{"formula": "ZrGeSiO6", "sg": "P2", "case": "on the lattice of TiGeSiO6", "xc": "PBEsol", "calculated smallest direct gap [eV]": 4.899}
{"formula": "ScGaAl2N4", "sg": "#6", "xc": "HSE06", "calculated smallest direct gap [eV]": 4.539}
{"formula": "PtSSe", "case": "free-standing 2D crystal", "xc": "HSE06@PBE", "calculated smallest direct gap [eV]": 2.408}
{"formula": "GeSiO4", "sg": "#119", "case": "keeping the SnSiO4 lattice", "xc": "HSE06@PBE", "calculated smallest direct gap [eV]": 3.864}
{"formula": "InGa2N3", "sg": "#156", "case": "(0001) plane strained biaxially by +1%", "xc": "PBEsol", "calculated smallest direct gap [eV]": 0.481}
{"formula": "PbCdTe2", "sg": "C2/m", "xc": "PBE", "remark": "doubtful: the gap is so narrow that the bands may be crossed or inverted", "calculated smallest direct gap [eV]": 0.464}
{"formula": "cubic CsPbBr3", "sg": "Pm-3m", "case": "-1.5% biaxial strain in the (111) plane", "xc": "PBEsol", "calculated smallest direct gap [eV]": 1.349}
{"formula": "tetragonal AgI", "xc": "GW (G₀W₀@PBE)", "calculated smallest direct gap [eV]": 2.125, "observed": "AgI (P63mc): band gap = 2.8 eV"}
{"formula": "W4S7Se", "sg": "P3m1", "xc": "GFN1-xTB (tight binding)", "remark": "doubtful: it relaxed to a cell whose proportions differ from the given one's by over 8%", "calculated smallest direct gap [eV]": 1.494}
{"formula": "InGaPAs", "sg": "#156", "xc": "PBE0", "calculated smallest direct gap [eV]": 1.218}
{"formula": "CsCaI2Br", "sg": "#47", "case": "(001) plane strained biaxially by -1%", "xc": "HSE06@PBE", "calculated smallest direct gap [eV]": 4.843}
{"formula": "MgLa2S4", "sg": "#227", "case": "at a pressure of 3 GPa", "xc": "HSE06@PBE", "calculated smallest direct gap [eV]": 2.567}